r2SCAN meta-GGA predicts that Al₈AsPSb₆ (Amm2, No. 38) has a unit cell dimension a of 8.542 Å, a b lattice parameter of 8.523 Å, a c-axis length of 12.03 Å, a mass density of 3.990 g/cm³, a ⟨dNN⟩ of 2.548 Å and a shortest center-to-vertex distance in the P coordination polyhedron of 2.413 Å.
DFT (PBEsol) gives Ti₂CO (R-3m, No. 166) ((11-20) biaxial strain, ε = -2%) a unit cell dimension a of 2.971 Å, a c-axis length of 14.72 Å, a mass density of 5.393 g/cm³, a ⟨dNN⟩ of 2.075 Å, a shortest center-to-vertex distance in the C coordination polyhedron of 2.052 Å and a longest C–X distance (X = first-shell neighbor) of 2.075 Å.
DFT-LDA predicts that FeNiB₂ (Amm2, No. 38) (uniaxial strain ∥ [010]: -1.2%) has a unit cell dimension a of 3.017 Å, a b lattice parameter of 2.773 Å, a c-axis length of 7.203 Å, a mass density of 7.503 g/cm³, a ⟨dNN⟩ of 1.944 Å and a shortest center-to-vertex distance in the B coordination polyhedron of 1.835 Å.
DFT (PBEsol) predicts that Tl3AsSe2S (Cm) (at 4 GPa) has a unit cell dimension a of 7.006 Å, a b lattice parameter of 9.245 Å, a c-axis length of 5.871 Å, a mass density of 8.604 g/cm³, a ⟨dNN⟩ of 2.616 Å and a shortest center-to-vertex distance in the Se coordination polyhedron of 2.414 Å.
DFT (PBE) predicts that K₂HgTiTe₄ (I-42m, No. 121) ((001) biaxial strain, ε = -4.5%) has a unit cell dimension a of 8.459 Å, a c-axis length of 7.249 Å, a mass density of 5.359 g/cm³, a ⟨dNN⟩ of 2.905 Å, a shortest center-to-vertex distance in the K coordination polyhedron of 3.520 Å and a longest K–X distance (X = first-shell neighbor) of 3.703 Å.
PBE+D3(BJ) predicts that Ti₂VS₄Se₂ (P3m1, No. 156) ((0001) biaxial strain, ε = -1%) has a unit cell dimension a of 3.313 Å, a c-axis length of 17.10 Å, a mass density of 4.420 g/cm³, a ⟨dNN⟩ of 2.410 Å, a shortest center-to-vertex distance in the V coordination polyhedron of 2.369 Å and a longest V–X distance (X = first-shell neighbor) of 2.371 Å.
Experimentally, unstrained Li16Nb2N8O (R-3) has a = 5.984 Å (single crystal, single-crystal diffraction). DFT (PBE) gives Li₁₆Nb₂N₈O (R-3, No. 148) ((0001) biaxial strain, ε = +0.8%) a unit cell dimension a of 6.022 Å, a c-axis length of 25.28 Å, a mass density of 2.666 g/cm³, a ⟨dNN⟩ of 2.017 Å, a shortest center-to-vertex distance in the O coordination polyhedron of 1.950 Å and a longest O–X distance (X = first-shell neighbor) of 2.054 Å.
r2SCAN meta-GGA predicts that RuCo₂NiSi₈ (C2/m, No. 12) ((100) biaxial strain, ε = -2%) has a unit cell dimension a of 12.99 Å, a b lattice parameter of 3.711 Å, a c-axis length of 6.506 Å, a mass density of 5.389 g/cm³, a ⟨dNN⟩ of 2.290 Å and a shortest center-to-vertex distance in the Co coordination polyhedron of 2.265 Å.
r2SCAN meta-GGA predicts that Mo3Ru5 (Pmm2) (-1.5% biaxial strain in the (001) plane) has a unit cell dimension a of 2.724 Å, a b lattice parameter of 8.623 Å, a c-axis length of 4.799 Å, a mass density of 11.69 g/cm³, a ⟨dNN⟩ of 2.655 Å and a shortest center-to-vertex distance in the Mo coordination polyhedron of 2.651 Å.
DFT (PBE) gives Co₂Ni₂GeSi₃ (Pm, No. 6) ((001) biaxial strain, ε = -3%) a unit cell dimension a of 5.098 Å, a b lattice parameter of 3.116 Å, a c-axis length of 6.023 Å, a mass density of 6.804 g/cm³, a ⟨dNN⟩ of 2.269 Å and a shortest center-to-vertex distance in the Ni coordination polyhedron of 2.242 Å.
DFT (PBEsol) predicts that InGaAsSb (R3m, No. 160) (uniaxial strain ∥ [0001]: -2%) has a unit cell dimension a of 4.332 Å, a c-axis length of 20.92 Å, a mass density of 5.585 g/cm³, a ⟨dNN⟩ of 2.599 Å, a shortest center-to-vertex distance in the In coordination polyhedron of 2.608 Å and a longest In–X distance (X = first-shell neighbor) of 2.732 Å.
DFT (PBE) gives CoNi₃Si₄ (Pm, No. 6) a unit cell dimension a of 5.226 Å, a b lattice parameter of 3.233 Å, a c-axis length of 5.728 Å, a mass density of 5.961 g/cm³, a ⟨dNN⟩ of 2.280 Å and a conventional unit-cell parameter β of 90.17 °.